Task: estimate the WC result for Ti3InN (Pm-3m) (-0.8% uniaxial strain along [001]).
Answer: strain energy per atom -0.153 meV atom⁻¹ and uniaxial stress (tension positive) -0.007 GPa

Q: What does HSE06 hybrid DFT give for Sr4SSe3 (P4/mmm)?
A: The calculated minimum direct band gap is 3.138 eV.

Task: estimate the HISS result for Mn3FeCo2Ni6 (Pmm2).
Answer: total magnetic moment per atom 1.8 μ_B/atom

Q: What does PET-OMat-S (machine-learned potential) give for Ta12SnRh3 (Fm-3, cubic)?
A: The mean atomic volume is 18 Å³ per atom.

Q: What does HISS give for LaCeCu2Si2 (P-3m1, trigonal)?
A: The D(E) averaged from about 0.2 eV below to about 0.2 eV above EF is 0.227 states/eV per atom, the spin polarisation near the Fermi level is 19.86 % and the highest spin moment of any atom is 0.987 μB.

Task: estimate the r²SCAN+D3(BJ) result for WMoSSe3 (P21/m, monoclinic) (pressure: 0.5 GPa) (remark: doubtful).
Answer: electron effective mass m* 0.83 mₑ

Q: What does optB88-vdW give for selenium (Se) (R-3m, rhombohedral) (pressure: 1.5 GPa)?
A: The mean atomic volume is 25 Å³ per atom.
As measured, Se (P21/c) at ambient pressure has a volume of 28.47 Å³/atom (173 K, diffraction).

Task: estimate the r2SCAN meta-GGA result for Cr6CoNi (P-6m2, hexagonal) (remark: doubtful: it includes the strain energy of another functional's geometry).
Answer: formation enthalpy 0.5 eV atom⁻¹

Q: What does HSE06 hybrid DFT give for Heusler Co2FeIn?
A: The bulk elastic modulus is 110 GPa.

Q: What does optB88-vdW give for ordered Sn0.5Ge0.5Se (C2/m, monoclinic) (remark: doubtful: it includes the strain energy of another functional's geometry)?
A: The formation enthalpy is -0.4 eV atom⁻¹.

Q: What does r²SCAN+D3(BJ) give for Hf3SnS5Se3 (P3m1, trigonal)?
A: The hole eff. mass (directional harmonic avg.) is 0.586 mₑ.

Task: estimate the DFT-LDA result for FePt6Ni (P4/mmm, tetragonal) (+2% biaxial strain parallel to (001)).
Answer: D(E) averaged from about 0.2 eV below to about 0.2 eV above EF 1.205 states/eV per atom, spin polarisation near the Fermi level -22.17 % and highest spin moment of any atom 3.014 μB

Task: estimate the HSE06 hybrid DFT result for InGa2Al2P5 (I-4m2) (-4.5% biaxial strain in the (001) plane).
Answer: calculated electronic band gap 1.7 eV

Task: estimate the DFT (PBEsol) result for HfCuIr2Co2Al2 (P-4m2, tetragonal).
Answer: mean atomic volume 13 Å³ per atom

Task: estimate the r2SCAN meta-GGA result for triiron boride (Fe3B) (I-42m, tetragonal).
Answer: total magnetic moment per atom 1.7 μ_B/atom

Q: What does DFT-LDA give for Ta4Pd3Au (Pm) (+1% biaxial strain in the (100) plane)?
A: The D(E) averaged from about 0.2 eV below to about 0.2 eV above EF is 0.676 states/eV per atom.

Task: estimate the DFT (PBEsol) result for TiO2 (P6222) (started as P3221).
Answer: total energy with respect to the P63/mmc structure 8.61 meV atom⁻¹

Task: estimate the BLYP result for TiTa3Si2C6 (P3m1, trigonal) (remark: doubtful: it includes the strain energy of another functional's geometry).
Answer: formation enthalpy -0.2 eV atom⁻¹

Task: estimate the r2SCAN meta-GGA result for orthorhombic calcium zirconate.
Answer: Hill shear modulus 93.74 GPa, Hill Young's modulus EH 236.2 GPa, Poisson's ratio (Hill) 0.260, polycrystalline longitudinal sound velocity 7.927 km s⁻¹ and aggregate shear-wave velocity VS 4.516 km s⁻¹
In experiments on CaZrO3 (Pnma), the Young's modulus is 180 GPa (ceramic).

Task: estimate the PBEsol+DMFT result for TiAg (P4/mmm).
Answer: long-time d-shell moment in the paramagnet (maximum over sites) 0.445 μB, maximum instantaneous local moment of a d shell 1.738 μB and quasiparticle mass enhancement factor m*/mb 1.399

Q: What does MACE-MPA-0 (machine-learned potential) give for Au4In3Sb (Pmmm, orthorhombic) (remark: doubtful: the cells may differ in a second way, such as a distortion that only some of them made, so their differences needn't come from the stated change)?
A: The ΔE relative to the I4/mmm configuration is 0.071 meV atom⁻¹.

Task: estimate the TM result for ZrSb (P213, cubic).
Answer: formation enthalpy -0.9 eV atom⁻¹

Q: What does HSEsol give for MoRh (Pmma, orthorhombic)?
A: The mean atomic volume is 14 Å³ per atom.

Task: estimate the r2SCAN meta-GGA result for lanthanum oxyorthosilicate (La2SiO5) (C2/c, monoclinic) (-3% biaxial strain parallel to (001)).
Answer: mean high-frequency relative permittivity 3.455 and isotropically averaged refractive index n(λ → ∞) 1.859
Experimentally, unstrained La2SiO5 (P21/c) has a refractive index of 1.855 (at 589 nm, middle principal value).